BEEF-vdW predicts that MnFePt2Ni4 (Pmm2, #25) (+0.8% biaxial strain in the (001) plane) has a density of states within about 0.2 eV of the Fermi energy of 0.737 states/eV per atom, a degree of spin polarisation around EF of -34.09 % and a maximum atom-resolved spin moment of 3.459 μB.
When C8H10 (Pbca) is measured, the volume is 9.77 Å³/atom (150 K, diffraction). PET-OMat-S+D3(BJ) (machine-learned potential) gives C8H10 (Pbca, #61) a volume per atom of 9.4 Å3/atom.
PET-OMat-S (machine-learned potential) predicts that TaFeN4 (P21212, #18) has a lowest ω_opt(Γ) (< 0 if imaginary) of -182.5 cm⁻¹.
GFN1-xTB (tight binding) predicts that GeSiC (Ima2, #46) (at 3 GPa) (remark: doubtful: it relaxed to a cell whose proportions differ from the given one's by over 8%) has a volume per atom of 14.1 Å3/atom.
SG4 gives In3AsSb2 (Cm, #8) (+1.6% uniaxial strain along [010]) a density of states within about 0.2 eV of the Fermi energy of 0.404 states/eV per atom.
SevenNet-0 (machine-learned potential) predicts that Zn2Si2P3Sb (C2) has a volume per atom of 21.2 Å3/atom.
GGA-PBEsol predicts that PbSiGe2 (Pmm2) (remark: without LO-TO splitting) has an ω_max(Γ) of 338 cm⁻¹.
Experiment gives GeSe (Pnma) a refractive index of 4.25 (at 589 nm). r²SCAN+rVV10 predicts that GeSe (I4/mmm, #139) has a reflectivity R(λ = 589 nm) of 62.51 %, an index of refraction n for 589 nm light of 4.635, an optical constant k at λ = 589 nm of 4.207, an index of refraction n for 193 nm light of 0.930 and an optical constant k at λ = 193 nm of 1.478.